crystal, space group, system, theory, remark, result, observed
CaCuZnAl, R3m, -, r2SCAN, -, ΔHf -0.3 eV/atom, -
CaMg6Y2, P6/mmm, -, PBEsol, -, minimum optical phonon frequency ω_min at the Γ point (imaginary modes negative) 86.25 1/cm, -
MnRh3Ga2, P-3m1, "neutral V_Ga center, pure-element reservoirs, 36-atom supercell", SevenNet-l3i5 (machine-learned potential), -, E_form 2.2 eV, -
Mg2PtAg3O6, -, "film with its surfaces parallel to the (010) planes, thickness ≈ 14 Å, indexed as {11-20} in the underlying hexagonal cell", PBEsol, -, DOS near EF (about ±0.2 eV) 0.559 states/eV per atom, -
RuAlGa, Fdd2, -, optB88-vdW, doubtful: it includes the strain energy of another functional's geometry, ΔHf -0.5 eV/atom, -
fluorite CaF2, -, "(311)-oriented surface, t_film = 16.3 Å", HSE06, -, electron affinity (EA) 1.2 eV, -
InSiS3, C2/m, "2D sheet, 1-layer", HSE06+D3, doubtful: this method may have relaxed the cell to another structure than the given one, E_vac − E_VBM 6.4 eV, -
In2Ga3As4Sb, Imm2, -, r2SCAN, doubtful: the gap is so narrow that the bands may be inverted, electron effective mass 0.02 m_e, -
ZrVMoGe2, Pmc21, -, r2SCAN, -, V/N 16 Å³ per atom, -
Fe2Co5Pd5, C2/m, -, PBEsol, -, DOS near EF (about ±0.4 eV) 0.960 states/eV per atom; DOS spin polarization near EF -64.79 %; maximum local spin moment 2.961 μ_B, -
ScHfTe4, P2/m, "2D sheet, 3-layer-thick film", HSE06+D3(BJ), -, calculated band gap 0.0 eV, -
TiTa5C3, R3, "neutral O interstitial, 36-atom cell, from the pure elements", r2SCAN+D3(BJ), -, E_form -3.3 eV, -
Ti4MoC4N, R-3m, "Ru_Mo center, sublattice concentration 1/4", HSE06, doubtful: the cell isn't fully relaxed, DOS near EF (about ±0.4 eV) 0.202 states/eV per atom, -
ScVO4, P2/c, "(010)-oriented surface, t_film = 10.4 Å", HISS, -, calculated smallest direct gap 4.535 eV, "bulk ScVO4 (I41/amd): optical gap = 3.49 eV (77 K, lowest band of the luminescence excitation spectrum)"
ZrFeNi3Pd, R3m, -, r2SCAN-L, -, net magnetization 0.6 Bohr magnetons per atom, -
MgLa2TiO6, P21/c, "Ce_La center, sublattice concentration 1/8", PBEsol, -, net spin magnetic moment per cell 1 μ_B; maximum local spin moment 0.779 μ_B, -